1. AlB2-type HfB2 (P6/mmm): DFT (PBE) volume 10.0 Å³ per atom; vs experimental value: volume 9.90 Å³/atom (diffraction)
2. AlBNAs (R3m), ε_biax = +1.6% in the (10-10) plane: PBE0 calculated E_gap 1.56 eV
3. RbW (Pm-3m): r2SCAN meta-GGA calculated E_gap 0.00 eV
4. γ-TiCu (P4/nmm), ε_biax = -2.4% in the (110) plane: EAM (force field) volume 14.4 Å³ per atom; vs experimental value: unstrained TiCu (P4/nmm): volume 14.22 Å³/atom (diffraction)
5. ScAuGe (P6_3mc), ε_biax = -3% in the (0001) plane: DFT (PBEsol) volume 17.6 Å³ per atom; vs experimental value: unstrained ScAuGe (P63mc): volume 18.34 Å³/atom (diffraction)
6. hexagonal close-packed Sn: PBE+D3(BJ) (remark: doubtful) mean magnitude of the group velocity on the Fermi surface 12.47 10⁵ m/s
7. WZrTi2N2 (Amm2): DFT (PBE) calculated E_gap 0.00 eV
8. cubic BaCl2, P = 6 GPa: HSE06 hybrid DFT calculated E_gap 6.98 eV